- AlAu4Ti (#65): r2SCAN+SOC volume per atom 16.4 Å3/atom
- ZnCN2 (R-3m): DFT-HSE06 volume per atom 10.8 Å3/atom [lab value: ZnCN2 (I-42d): volume = 13.16 Å³/atom (293 K, diffraction)]
- Au4MnTi (#12): DFT-r2SCAN volume per atom 16.9 Å3/atom
- RhTi3 (#63): DFT (LDA) volume per atom 14.7 Å3/atom